According to SevenNet-0 (machine-learned potential), Ba1 S1 Se3 Sr5 Te2 (Cm) (uniaxial strain ∥ [100]: -1.6%) (remark: without LO-TO splitting) has a highest-frequency Γ mode without LO–TO splitting of 180 1/cm. At the PBEsol level, Te2 Tl1 Y1 (R3m) (in the unit cell of TlBiTe$_{2}$) (remark: without LO-TO splitting) shows a highest-frequency Γ mode without LO–TO splitting of 165 1/cm. According to HSE06, L21 FeCo$_{2}$Ge (uniaxial strain ∥ [111]: +1.6%) (remark: without LO-TO splitting) has a highest-frequency Γ mode without LO–TO splitting of 251 1/cm. At the PBEsol level, Ag3 S1 Se3 Ta1 (R3m) (biaxial ε$_{∥}$ = -0.75%, (0001) plane) (remark: without LO-TO splitting) shows a highest-frequency Γ mode without LO–TO splitting of 378 1/cm. At the r2SCAN level, In4 O8 Sn1 (C2/m) (uniaxial strain ∥ [001]: -2.4%) (remark: without LO-TO splitting) shows a highest-frequency Γ mode without LO–TO splitting of 724 1/cm. According to r2SCAN, Ga1 In1 P1 Sb1 (P222$_{1}$) (remark: without LO-TO splitting) has a highest-frequency Γ mode without LO–TO splitting of 299 1/cm. According to r2SCAN, In1 O1 Sn3 (Pm-3m) (biaxial ε$_{∥}$ = +2%, (001) plane) (remark: without LO-TO splitting) has a highest-frequency Γ mode without LO–TO splitting of 73 1/cm. According to PBEsol, Ag1 Cu1 N2 O2 Sn2 (Pm) (remark: without LO-TO splitting) has a highest-frequency Γ mode without LO–TO splitting of 743 1/cm. At the SevenNet-l3i5 (machine-learned potential) level, BaBiBO4 (C2/m) (remark: without LO-TO splitting) shows a highest-frequency Γ mode without LO–TO splitting of 1204 1/cm. At the PET-OMAD-S (machine-learned potential) level, Be3Cd2Zn2S7 (R3m) (remark: without LO-TO splitting) shows a highest-frequency Γ mode without LO–TO splitting of 624 1/cm. At the LDA level, Al5 Bi2 P1 Sb2 (R3m) (remark: without LO-TO splitting) shows a highest-frequency Γ mode without LO–TO splitting of 417 1/cm. According to PBEsol, C2 S1 Se1 Ti4 (P-6m2) (remark: without LO-TO splitting) has a highest-frequency Γ mode without LO–TO splitting of 619 1/cm. According to EAM (force field), Ag1 Pd3 (Pm-3m) (biaxial ε$_{∥}$ = -0.75%, (001) plane) (remark: without LO-TO splitting) has a highest-frequency Γ mode without LO–TO splitting of 208 1/cm. According to SOGGA, Al1 Ca1 Mg1 Zn2 (I-4m2) (biaxial ε$_{∥}$ = +1.5%, (001) plane) (remark: without LO-TO splitting) has a highest-frequency Γ mode without LO–TO splitting of 272 1/cm. According to LDA, hafnium monosulfide (HfS) (I4$_{1}$md) (remark: without LO-TO splitting) has a highest-frequency Γ mode without LO–TO splitting of 368 1/cm. Experiment gives PdSe2 (orthorhombic puckered pentagonal layered, Pbca) at ambient pressure a highest zone-centre phonon of 271.5 cm⁻¹ (300 K, Raman). According to HSE06+D3(BJ), 1T-palladium diselenide (P-3m1) (under an applied pressure of 4 GPa) (remark: without LO-TO splitting) has a highest-frequency Γ mode without LO–TO splitting of 256 1/cm. At the HSE06 level, Hg3 La2 Sr1 (P4/mmm) (+4.5% [100]/[001] shear strain) (remark: without LO-TO splitting) shows a highest-frequency Γ mode without LO–TO splitting of 106 1/cm. In the lab, N2 (Pa-3) at ambient pressure shows a highest zone-centre phonon of 2328 cm⁻¹ (Raman). According to HSE06+D3(BJ), N (C2/c) (at 6 GPa) (remark: without LO-TO splitting) has a highest-frequency Γ mode without LO–TO splitting of 2573 1/cm. According to PET-OMAD-S (machine-learned potential), N1 Sc2 Ti1 (Immm) (remark: without LO-TO splitting) has a highest-frequency Γ mode without LO–TO splitting of 580 1/cm. At the HSE06 level, Ti2IrAl3 (R-3m) (remark: without LO-TO splitting) shows a highest-frequency Γ mode without LO–TO splitting of 554 1/cm. According to r2SCAN, tetragonal tungsten trioxide (P4/nmm) (+3% [001]/[110] shear strain) (remark: without LO-TO splitting) has a highest-frequency Γ mode without LO–TO splitting of 1055 1/cm. According to r2SCAN, H2 Rb2 S1 (C2/c) (remark: without LO-TO splitting) has a highest-frequency Γ mode without LO–TO splitting of 4255 1/cm. According to PBEsol, Cu1 K1 Mg1 S2 (P2/c) (under an applied pressure of 3 GPa) (remark: without LO-TO splitting) has a highest-frequency Γ mode without LO–TO splitting of 431 1/cm. Experimentally, unstrained AlSb (F-43m) has a highest zone-centre phonon of 319 cm⁻¹ (infrared reststrahlen reflectivity). At the HSE06 level, AlSb (P63/mmc) (+2% biaxial strain in the (0001) plane, other dimensions held) (remark: without LO-TO splitting) shows a highest-frequency Γ mode without LO–TO splitting of 292 1/cm.